First-principles data

r²SCAN gives Te in R-3, No. 148 a V/N of 37.1 A^3/atom. In the lab, Te (P3121) shows a volume of 34.00 Å³/atom (diffraction).

GW (G₀W₀@r2SCAN) predicts that Mg3 S2 Te4 Zn3 in P1, No. 1 has a calculated bandgap of 2.61 eV.

PBEsol predicts that Cd1 Mg2 S2 Se4 Zn3 in P1, No. 1 has an effective mass of electrons of 0.15 m_e.

HISS predicts that titanium vanadium carbide (Ti<sub>2</sub>V<sub>3</sub>C<sub>4</sub>) in C2/m, No. 12 (external pressure of 8 GPa) has a near-Fermi-level density of states (DOS, window half-width ≈ 0.2 eV) of 0.274 states/eV per atom.

HISS gives intermetallic BaIrNiCu in R3m, No. 160 a bulk modulus B<sub>0</sub> of 88 GPa.

PBE0-1/3 gives kesterite Cu2ZnSnSe4 in I-4 a V/N of 23.3 A^3/atom. Experiment gives Cu2ZnSnSe4 (I-42m) a volume of 22.93 Å³/atom (diffraction).

HSE03+SOC gives C1 Cl1 La2 in R-3m, No. 166 a calculated bandgap of 0.00 eV.

PBEsol predicts that Al4Sn2TeS in I-4 has an isotropic shear modulus μ (Hill approximation) of 24.22 GPa, a Young's modulus E in the Hill approximation of 62.59 GPa, a c<sub>11</sub> of 70.77 GPa, a c<sub>12</sub> of 41.77 GPa and a c<sub>13</sub> of 38.40 GPa.

PBEsol gives Ag1 Cu1 In2 Se2 Te2 in P1, No. 1 (sheared by +0.75% between the [010] and [100] axes) (remark: without LO-TO splitting) a highest-frequency Γ mode without LO–TO splitting of 201 cm-1.

r²SCAN gives calcium strontium indium oxide (CaSr<sub>2</sub>InO) in P4/mmm, No. 123 a near-Fermi-level density of states (DOS, window half-width ≈ 0.4 eV) of 0.474 states/eV per atom and a frequency of the highest optical mode at Γ in the computed cell of 382.4 cm-1.

LDA predicts that D022 VPt<sub>3</sub> in I4/mmm, No. 139 ((100) plane strained biaxially by +3%) has a near-Fermi-level density of states (DOS, window half-width ≈ 0.2 eV) of 0.995 states/eV per atom, a mean Fermi velocity ⟨v<sub>F</sub>⟩ of 3.030 10⁵ m/s, a spin polarisation near the Fermi level of 18.32 % and a maximum atom-resolved spin moment of 0.426 Bohr magnetons. Measurements on unstrained VPt3 (phase not stated) find an ordered moment of 1 μB (for V, 1.7 K, atomically ordered).

HSE06 predicts that S2 Se2 Sr5 Te1 in Cm, No. 8 has a calculated bandgap of 3.00 eV.

r²SCAN predicts that Cu3PS4 in Pmn21 (-0.5% biaxial strain in the (010) plane) has a strain energy per atom of 0.418 meV/atom and a half-trace of the in-plane stress tensor (compression negative) of -0.787 GPa.

PBE0 gives K2SeCl4 in I4/mmm (on the lattice of K2TeCl4) a calculated minimum vertical band gap of 4.275 eV.

r²SCAN predicts that Fe3Ga in Immm (+1% uniaxial strain along [010]) has a near-Fermi-level density of states (DOS, window half-width ≈ 0.2 eV) of 0.472 states/eV per atom, a mean Fermi velocity ⟨v<sub>F</sub>⟩ of 4.736 10⁵ m/s, a spin polarisation near the Fermi level of -33.70 %, a maximum atom-resolved spin moment of 2.734 Bohr magnetons, a strain energy per atom of 0.699 meV/atom and an applied uniaxial stress (σ > 0 for tension) of 1.826 GPa. Experiment gives unstrained Fe3Ga (Fm-3m) an ordered moment of 1.7 μB (for Fe).

rMS-RPBEl gives SrNiRuGe2 in I-4m2 (-1.5% biaxial strain in the (001) plane) a V/N of 18.4 A^3/atom.

HSE12 gives B1 Ca1 Mg2 N3 in P6<sub>3</sub>/mmc, No. 194 (remark: without LO-TO splitting) a highest-frequency Γ mode without LO–TO splitting of 1847 cm-1.

HISS+SOC gives platinum phosphide (PtP<sub>2</sub>) in Pa-3, No. 205 (with the lattice vectors of PtAs<sub>2</sub>) a calculated bandgap of 1.33 eV.

r²SCAN gives RbScO2 in P63/mmc (+2% uniaxial strain along [1-100]) (remark: without LO-TO splitting) a highest-frequency Γ mode without LO–TO splitting of 593 cm-1.

HSE06 predicts that Ge1 Hf2 N4 in I-42d, No. 122 has a V/N of 12.7 A^3/atom.

HSE06 gives As1 Bi1 Lu2 O8 in C2, No. 5 a calculated minimum vertical band gap of 3.105 eV.

PBEsol gives molybdenum vanadium nitride (MoV<sub>2</sub>N) in C2/m, No. 12 a resistivity ρ at 300 K of 25.2 μΩ-cm.

r²SCAN predicts that BaEu3Zn2 in P4mm has a bulk modulus B<sub>0</sub> of 19 GPa.

mBEEF gives magnesium lead tin sulfide (MgPb<sub>2</sub>SnS<sub>4</sub>) in C2/m, No. 12 a calculated minimum vertical band gap of 1.083 eV.

sX-LDA gives sodium bismuth titanium oxide (NaBiTi<sub>2</sub>O<sub>6</sub>) in Imm2, No. 44 a calculated bandgap of 3.65 eV. As measured, Bi0.5Na0.5TiO3 (rhombohedral perovskite, R3c) has a band gap of 3.3 eV.

PBEsol predicts that lithium iron bromide (LiFeBr<sub>4</sub>) in I-4, No. 82 has a c<sub>33</sub> of 11.49 GPa, a c<sub>44</sub> of 5.02 GPa, a maximum atom-resolved spin moment of 3.662 Bohr magnetons, a Poisson's ratio (Hill) of 0.263, a longitudinal wave velocity of the polycrystalline aggregate of 1.696 km s⁻¹ and a polycrystalline transverse sound velocity of 0.961 km s⁻¹.

LDA predicts that calcium tin telluride (CaSnTe<sub>2</sub>) in P4/mmm, No. 123 has an effective mass of electrons of 0.10 m_e.

rigid-ion Morse (force field) gives magnesium oxide (MgO) in P4<sub>2</sub>/mnm, No. 136 (ε_[110] = -1%, uniaxial) a V/N of 12.6 A^3/atom. Experiment gives unstrained MgO (Fm-3m) a volume of 9.31 Å³/atom (296 K, diffraction).

PET-OMat-S+D3(BJ) (machine-learned potential) predicts that sodium thorium chloride (Na<sub>2</sub>ThCl<sub>6</sub>) in P-31m, No. 162 has an isotropic shear modulus μ (Hill approximation) of 6.72 GPa, a Young's modulus E in the Hill approximation of 17.10 GPa, a c<sub>11</sub> of 29.74 GPa, a c<sub>12</sub> of 9.92 GPa, a c<sub>13</sub> of 5.61 GPa and a c<sub>33</sub> of 16.71 GPa.

PBEsol gives Ge1 I2 S1 Sr4 in P2/m, No. 10 a V/N of 33.9 A^3/atom.

PET-MAD-S 1.6 (machine-learned potential) predicts that mercury zinc sulfide (Hg<sub>4</sub>ZnS<sub>5</sub>) in R3m, No. 160 has an isotropic shear modulus μ (Hill approximation) of 15.49 GPa, a Young's modulus E in the Hill approximation of 42.63 GPa, a c<sub>11</sub> of 78.01 GPa, a c<sub>12</sub> of 44.92 GPa, a c<sub>13</sub> of 42.70 GPa and a c<sub>33</sub> of 101.0 GPa.

r²SCAN gives LaCuTe in P-6m2 (on the lattice of LaPdTe) a lowest optical phonon frequency at Γ (imaginary shown as negative) of -62.89 cm-1.